SevenNet-l3i5 (machine-learned potential) predicts that tetragonal LaCoGe (I4_1md) has a ΔEf of -0.57 eV atom⁻¹. HSE06+D3 predicts that triclinic C16H8F4I2N2O2 (P-1) has a CBM effective mass of 1.65 m_0. DFT (PBEsol) predicts that SrAl2ZrO6 (P4/mmm) has a ΔEf of -3.00 eV atom⁻¹. MACE-MPA-0 (machine-learned potential) gives RuIn3 (P42/mnm) (-2.4% uniaxial strain along [100]) a mean atomic volume of 22.6 Å³/atom. PET-OMAD-S (machine-learned potential) predicts that orthorhombic Pb3SSeTe (Imm2) has a mean atomic volume of 29.2 Å³/atom. DFT (PBEsol) gives Co4Ag3 (R-3m) a net magnetization of 0.95 μ_B/atom. DFT (r2SCAN) gives monoclinic In3GaS4Te2 (Cm) (at 4.5 GPa) a longest Te–neighbour distance in the first coordination sphere of 2.735 angstrom and a ΔV/V of -13.01 %. DFT (PBEsol) predicts that Zn5Cu (P4/mmm) has a density of 7.993 g/cm^3, an average nearest-neighbor distance of 2.634 angstrom, a lattice parameter along the a axis of 2.692 angstrom, a c-axis lattice parameter of 11.19 angstrom and an average Zn-site bond length (12 nearest neighbors) of 2.687 angstrom. DFT (PBEsol) predicts that hexagonal NbNi3 (P6_3/mmc) has a mean atomic volume of 11.9 Å³/atom. In the lab, NbNi3 (Pmmn) shows a volume of 12.32 Å³/atom (diffraction). SevenNet-0 (machine-learned potential) gives tetragonal Mn3CoNi12 (P4/mmm) a mean atomic volume of 11.2 Å³/atom. DFT (r2SCAN) predicts that rhombohedral Cs3Rb2AuBiSb (R3m) has a calculated minimum direct band gap of 1.430 eV. DFT (PBEsol) predicts that triclinic bismuth niobate (P-1) (ε_biax = +1% in the (010) plane, all other strains zero) (remark: doubtful) has a mh* (harmonic average over directions) of 1.305 m_0.